First-principles data

| Compound | Symmetry | experimental value | Theory | Volume per atom [Å³/atom] |
|---|---|---|---|---|
| Co6Mg2C | Fm-3m, No. 225 | - | r2SCAN meta-GGA | 11.3 |
| AlLiS2 | Pna21, No. 33 | - | r2SCAN meta-GGA | 19.9 |
| Co9YSi2 | I41/amd, No. 141 | - | r2SCAN meta-GGA | 12.2 |
| PdIrZrMg | F-43m, No. 216 | - | r2SCAN meta-GGA | 16.8 |
| Al2LaBa2P4 | C2/m, No. 12 | - | r²SCAN+rVV10 | 25.5 |
| Y4CTe | C2/c | - | r2SCAN meta-GGA | 26.6 |
| C15H20ClNO3 | P-1, No. 2 | - | r²SCAN+rVV10 | 8.4 |
| Ga4Mg2Ba | Immm, No. 71 | - | r2SCAN meta-GGA | 23.9 |
| MnNa3K3Cl8 | R-3m, No. 166 | - | r²SCAN+U+rVV10 | 26.5 |
| Pd3V2 | I4/mmm, No. 139 | - | r2SCAN meta-GGA | 14.5 |
| Heusler Zn2AuCu | - | volume = 14.38 Å³/atom (diffraction) | r2SCAN meta-GGA | 14.1 |
| PtIr4Ca2B4 | Fmmm, No. 69 | - | r2SCAN meta-GGA | 14.0 |
| Ag2Cu5 | I4/mmm, No. 139 | - | r2SCAN meta-GGA | 13.1 |
| Cu3La2Si3 | Amm2, No. 38 | - | r2SCAN meta-GGA | 18.7 |
| AlZn2PdIr2Zr3 | Amm2, No. 38 | - | r2SCAN meta-GGA | 17.1 |
| NiAgF6 | R-3, No. 148 | - | r²SCAN+U | 12.3 |